DFT results

rutile zinc fluoride [#136], under 3 GPa | DFT (PBEsol) | volume: 11.3 Å³/atom; vs experiment: ZnF2 (P42/mnm) at ambient pressure: volume 11.56 Å³/atom (293 K, diffraction)
AlB2-type HfB2 [P6/mmm] | PET-MAD-S 1.6 (machine-learned potential) | volume: 9.8 Å³/atom; vs experiment: volume 9.90 Å³/atom (diffraction)
B3N2P [I-4m2], +2% biaxial strain in the (100) plane | AM05 | volume: 7.8 Å³/atom
antiperovskite Sc3InN [Pm-3m] | DFT (r2SCAN) | volume: 17.7 Å³/atom; vs experiment: volume 17.60 Å³/atom (diffraction)
cubic perovskite RbZnF3 [Pm-3m] | DFT (PBEsol) | volume: 13.8 Å³/atom; vs experiment: RbZnF3 (P63/mmc): volume 14.50 Å³/atom (diffraction)
alpha-GeTe [R3m], +1% biaxial strain in the (11-20) plane | DFT (PBEsol) | volume: 26.6 Å³/atom; vs experiment: unstrained GeTe (Fm-3m): volume 27.16 Å³/atom (diffraction)
TiAlN₂ [#129] | DFT (PBEsol) | volume: 8.9 Å³/atom
Nb₆SnSb [#200] | DFT (PBE) | volume: 18.7 Å³/atom